{"formula": "Ge", "sg": "C2/m, No. 12", "xc": "GFN1-xTB (tight binding)", "theoretical E_gap [eV]": 0.00}
{"formula": "Ca2HfZrTe6", "sg": "P2_1/c, No. 14", "xc": "PET-MAD-S 1.6 (machine-learned potential)", "formation energy from the elements [eV per atom]": -1.29}
{"formula": "PbBr2", "sg": "Cmce, No. 64", "xc": "DFT (LDA)", "remark": "doubtful: a label or description may not fit the structure that was computed", "atomic volume [Å^3/atom]": 33.6, "measured": "PbBr2 (Pnma): volume = 30.32 Å³/atom (diffraction)"}
{"formula": "ordered InP0.8As0.2", "sg": "Imm2, No. 44", "case": "(100)-oriented surface, d_slab = 8.5 Å", "xc": "RPBE", "EA [eV]": 3.60}